Computed values

We ran LDA on a (100)-oriented surface of intermetallic Nb2Fe [I4/mcm] (12.0 Å thick film) (remark: doubtful: it includes the strain energy of another functional's geometry) and found that its surface energy σ is 2.99 J/m^2. When SrCuSeF (P4/nmm) is measured, a = 4.063, c = 8.842 Å (diffraction). When SrCuSeF [P4/nmm] is calculated with r2SCAN, the a-axis lattice constant is 4.051 Å and the unit-cell edge length c is 8.841 Å. When a neutral Si vacancy (site 2 of 5) in Sn2Si5C4Ge3 [P1] (28-atom cell, from the pure elements) is calculated with PBEsol, the ΔEf is 0.09 eV. We ran PBEsol on intermetallic Mn2CoPtNi8 [P2/m] and found that its DOS within ~0.4 eV of EF is 1.385 states/eV per atom, its spin polarization near EF is -10.33 % and its maximum spin magnetic moment on a single atom is 2.973 Bohr magnetons. We ran r2SCAN+D3(BJ)-ATM on the (11-20) surface of CsCdTlCl6 [P312] (13.6 Å film) and found that its E_vac − E_VBM is 7.52 eV. When a neutral Si interstitial in Ca3Cu4Si2 [C2/m] (27-atom cell) is calculated with HISS, the DOS within ~0.4 eV of EF is 0.274 states/eV per atom. We ran HSE06 on a Cl atom occupying a Te lattice site (site 2 of 4) in WSTe [Cm] (with 25% chlorine) and found that its theoretical energy separation between the highest filled and lowest empty states is 0.000 eV. We ran MS-PBEl on the (010) surface of Cs2Cd2SnTe4 [C2/m] (7.0 Å film) (remark: doubtful: it includes the strain energy of another functional's geometry) and found that its surface energy σ is 0.25 J/m^2. We ran mBEEF on a P atom occupying a Sb lattice site (4-fold site) in lanthanum iridium palladium antimonide (LaIrPdSb2) [Cmme] (on 1 of 12 sublattice sites) (remark: doubtful: it includes the strain energy of another functional's geometry) and found that its substitution energy is -0.21 eV. We ran r2SCAN+D3(BJ)-ATM on a (100)-oriented surface of platinum aluminum germanide (Pt7AlGe2) [I4/mmm] (7.9 Å thick film) and found that its theoretical bandgap is 0.00 eV. Experimentally, Fe2B (I4/mcm) has an ordered moment of 1.9 μB (tetragonal CuAl2-type, for Fe). We ran HSE06 on iron hemiboride [I4/mcm] and found that its DOS within ~0.4 eV of EF is 0.308 states/eV per atom, its spin polarization near EF is -23.32 % and its maximum spin magnetic moment on a single atom is 2.951 Bohr magnetons. When the (101) surface of Y4ScCu5 [P4/mmm] (13.3 Å film) is calculated with PBEsol, the DOS within ~0.2 eV of EF is 0.769 states/eV per atom.